First-principles data

| compound | symmetry | case | functional | remark | result | experimental value |
|---|---|---|---|---|---|---|
| orthorhombic Li2MnFeF7 | Imm2 | - | PBE+U | - | atomic volume 13.2 Å^3/atom | - |
| cubic MgO (magnesium oxide) | Fm-3m | +3% uniaxial strain along [111] | PBEsol+D3(BJ) | - | conduction-band effective mass 0.33 mₑ | - |
| monoclinic In4BAs2Sb3 | Cm | - | PET-OMat-S+D3(BJ) (machine-learned potential) | without LO-TO splitting | highest optical phonon frequency at Γ 552 cm⁻¹ | - |
| orthorhombic LiAlHf2O6 | Pmm2 | on the lattice of LiAlTi2O6 | r²SCAN | - | average nearest-neighbor distance ⟨dNN⟩ 1.868 angstrom; average nearest-neighbor distance at the 4-coordinate Hf site 1.938 angstrom | - |
| tetragonal ordered Ga0.5Al0.5P | P-4m2 | -1.2% biaxial strain in the (110) plane | PBEsol | - | lowest optical-branch frequency at the BZ center (negative for an imaginary mode) 113.6 cm⁻¹; average ε∞ 9.438 | - |
| ordered TiSe0.25S1.75 | - | freestanding sheet, -0.75% uniaxial strain along a shortest lattice vector | PBEsol | doubtful: the cells may differ in a second way, such as a distortion that only some of them made, so their differences needn't come from the stated change | energy relative to the unstrained structure 0.584 meV per atom; in-plane uniaxial stress (+ tensile, − compressive) -0.652 N/m | - |
| AgCu2Sb | R-3m | at 4.5 GPa | PBEsol | - | atomic volume 15.5 Å^3/atom | - |
| rock-salt TiC | Fm-3m | - | r²SCAN | - | bulk modulus K 262 GPa | bulk modulus = 242 GPa (rock-salt) |
| rhombohedral TiNbCGe | R3m | - | PBE | - | electronic DOS in a window of about ±0.2 eV centered on the Fermi energy 0.568 states/eV per atom; mean Fermi speed 4.319 10⁵ m/s | - |
| SnSi6Ge7 | R3 | -1.6% biaxial strain in the (0001) plane | PBE0@PBE | - | computed lowest direct bandgap 2.627 eV | - |
| cubic Ni2Cu | Fm-3m | at 20 GPa | PW91 | - | electronic DOS in a window of about ±0.2 eV centered on the Fermi energy 1.595 states/eV per atom; mean Fermi speed 1.437 10⁵ m/s; spin polarization near EF -79.99 %; largest atomic spin magnetic moment 0.442 μ_B | - |
| hcp iridium | P63/mmc | - | GFN1-xTB (tight binding) | - | atomic volume 15.4 Å^3/atom | Ir (Fm-3m): volume = 14.15 Å³/atom (diffraction) |